Computed values

compound & symmetry & case & theory & remark & result & observed \\
\hline
Ba2LaTaO6 & R-3 & -3% biaxial strain in the (0001) plane & HSE06 & - & calculated lowest direct bandgap 4.987 eV & - \\
MoTiSi$_4$ & C2/m & - & HSE06 & - & calculated E$_{gap}$ 0.0 eV & - \\
CsRbHfBr4I2 & Cm & - & LDA & doubtful & hole eff. mass (directional harmonic avg.) 1.186 mₑ & - \\
NbYO$_4$ & Cmcm & - & r²SCAN & - & mean atomic volume 16 Å3/atom & NbYO4 (C2/c): volume = 12.36 Å³/atom (diffraction) \\
Ba$_2$SeTe & P4/mmm & - & HSE06 & - & calculated lowest direct bandgap 2.503 eV; relative energy E$_{rel}$ (reference: R$\bar{3}$m structure) 23.68 meV per atom & - \\
Cd$_4$PbTe$_2$Se$_3$ & Cm & - & evGW@r²SCAN & - & calculated lowest direct bandgap 2.344 eV & - \\
Sn$_5$GeSiC$_3$ & Cm & - & PET-MAD-S 1.6 (machine-learned potential) & - & mean atomic volume 20 Å3/atom & - \\
KInO2 & R-3m & - & r²SCAN & - & mean atomic volume 14 Å3/atom & - \\
Al2Ga2PAs2Sb & P1 & - & HSE06 & - & mean atomic volume 24 Å3/atom & - \\
BiRb$_2$Cs & Fm$\bar{3}$m & - & HSE06 & - & lowest zone-center optical phonon frequency (negative if imaginary) 36.23 cm-1 & - \\
NaCaCdBi & F-43m & - & r²SCAN & - & calculated lowest direct bandgap 0.223 eV & - \\
NiPt$_2$CoSi$_2$ & R3m & biaxial ε$_∥$ = +1.5%, (0001) plane & SevenNet-0 (machine-learned potential) & doubtful: it relaxed to a cell whose proportions differ from the given one's by over 8% & strain energy per atom 3.846 meV per atom; ⟨σ$_∥$⟩ (tension positive) 3.030 GPa & - \\
Ba$_3$SiO & Imma & at a pressure of 1.5 GPa & r²SCAN & - & lattice constant a 7.477 Å; lattice parameter b 10.63 Å; unit-cell parameter c 7.505 Å; density ρ 5.078 g/cm3; mean distance to the closest neighbouring atom 2.802 Å; min. O–1NN distance 2.684 Å & - \\
Mg2ZrAu4Ge & P4/mmm & - & HSE06 & - & electronic DOS in a window of about ±0.2 eV centered on the Fermi energy 0.336 states/eV per atom; polycrystalline shear modulus in the Voigt-Reuss-Hill approximation 30.79 GPa; VRH Young's modulus 83.37 GPa; C$_{11}$ 141.5 GPa; C$_{12}$ 53.33 GPa; C$_{13}$ 82.87 GPa & - \\
RhLiRb$_2$Br$_6$ & P$\bar{3}$m1 & under uniaxial strain of +2% in the [11$\bar{2}$0] direction & r²SCAN & - & lowest zone-center optical phonon frequency (negative if imaginary) 23.93 cm-1; average high-frequency dielectric constant 3.386; n$_∞$ (orientational average) 1.840 & - \\
rhombohedral FeLaO$_3$ & - & under uniaxial strain of -3% in the [0001] direction & PBEsol+DMFT & - & maximum dynamically screened moment of a d shell in the paramagnetic state 4.627 Bohr magnetons; largest instantaneous d-shell magnetic moment 4.660 Bohr magnetons & - \\